DFT results

We ran LDA on TiAg2BeS4 (I-42m, tetragonal) and found that its CBM effective mass is 2.33 m_0.
We ran vdW-DF-cx on YZrF6 (Fm-3m) and found that its density of electronic states g(E) within roughly 0.2 eV on either side of the Fermi level is 0.863 states/eV per atom.
We ran GGA-PBEsol on KAsTe2 (R3m, rhombohedral) and found that its E_form is -0.40 eV/atom.
In the lab, unstrained SiC (R3m) shows a volume of 10.33 Å³/atom (diffraction). We ran GGA-PBEsol on SiC (P42/mnm, tetragonal) (-3% uniaxial strain along [100]) and found that its atomic volume is 10.6 Å^3/atom.
When AgYS2 (P2/m, monoclinic) is calculated with HISS, the calculated min. direct gap is 3.506 eV.
When Li2Be2PSb (P4mm) is calculated with GGA-PBEsol (remark: doubtful), the static k value is 17.0.
We ran HSE on Bi3Ru2Co4Mn3 (Imm2, orthorhombic) and found that its atomic volume is 15.9 Å^3/atom.
We ran HSE on ZnHgSeS (Cc, monoclinic) (+2.4% uniaxial strain along [010]) and found that its maximum distance from Hg to its first-shell neighbors is 2.668 Å and its average strain perpendicular to the loading direction is -0.782 %.
When Cu7Zn (Fm-3m, cubic) is calculated with HLE17, the density of electronic states g(E) within roughly 0.2 eV on either side of the Fermi level is 0.283 states/eV per atom.
We ran vdW-DF2 on RbBiTe2 (R-3m) and found that its E_form is -0.71 eV/atom.
We ran r²SCAN on InPSTe3 (P1, triclinic) and found that its calculated energy band gap is 0.83 eV.
When InZn3Eu (I4mm, tetragonal) is calculated with WC, the magnetic moment per atom is 1.39 μ_B/atom.
As measured, unstrained PdSe2 (Pbca) has a volume of 21.20 Å³/atom (diffraction). We ran GGA-PBEsol on PdSe2 (Pa-3, cubic) (+1.5% biaxial strain in the (001) plane) and found that its atomic volume is 19.6 Å^3/atom.
We ran SCAN+rVV10 on VMoN2 (P-3m1) and found that its density of electronic states g(E) within roughly 0.2 eV on either side of the Fermi level is 0.471 states/eV per atom and its average electron speed at the Fermi level is 5.015 10⁵ m/s.
We ran HSE on ZnCuRuZr (Pmmm, orthorhombic) and found that its density of electronic states g(E) within roughly 0.2 eV on either side of the Fermi level is 0.564 states/eV per atom and its average electron speed at the Fermi level is 4.287 10⁵ m/s.
We ran PET-MAD-S 1.6 (machine-learned potential) on CaPb3Te4 (Cmmm, orthorhombic) and found that its compression modulus is 39 GPa.
We ran r²SCAN on Ga2PSb (R3m, rhombohedral) (+2.4% uniaxial strain along [0001]) and found that its atomic volume is 24.8 Å^3/atom.
When InAl2N3 (P-3m1) (+2% uniaxial strain along [1-100]) is calculated with r²SCAN, the average strain perpendicular to the loading direction is -0.424 %.
We ran HSE on In3Rh2 (P-3m1, trigonal) (-0.8% uniaxial strain along [0001]) and found that its density of electronic states g(E) within roughly 0.2 eV on either side of the Fermi level is 0.530 states/eV per atom, its strain energy is 0.814 meV/atom and its longitudinal stress in uniaxial tension (+) or compression (−) is -1.493 GPa.
We ran PBEsol+D3(BJ) on Mg3Rb2GeP4 (C222, orthorhombic) and found that its atomic volume is 23.4 Å^3/atom.
When Al2In3P4Sb (Imm2, orthorhombic) is calculated with r²SCAN, the ρ is 4.249 g/cm3, the average nearest-neighbour interatomic distance is 2.492 Å, the length of lattice vector a is 4.131 Å, the unit-cell edge length b is 4.158 Å, the c is 29.32 Å and the average distance from the P site to its 4 nearest neighbors is 2.506 Å.
When ZnPdScY (Amm2, orthorhombic) is calculated with GGA-PBEsol, the density of electronic states g(E) within roughly 0.2 eV on either side of the Fermi level is 0.904 states/eV per atom, the average electron speed at the Fermi level is 2.841 10⁵ m/s, the G_Hill is 18.07 GPa, the aggregate Young's modulus Y (VRH) is 50.49 GPa, the directionally averaged bare plasma frequency is 3.564 eV and the product of resistivity and electron mean free path, averaged over directions is 13.61 10⁻¹⁶ Ω m².
When Mg4TeSe3 (Pm-3m, cubic) is calculated with HSE, the atomic volume is 21.9 Å^3/atom.
We ran GGA-PBEsol on Pt2LaSrGe6 (Amm2, orthorhombic) (remark: without LO-TO splitting) and found that its highest-frequency Γ mode without LO–TO splitting is 255 1/cm.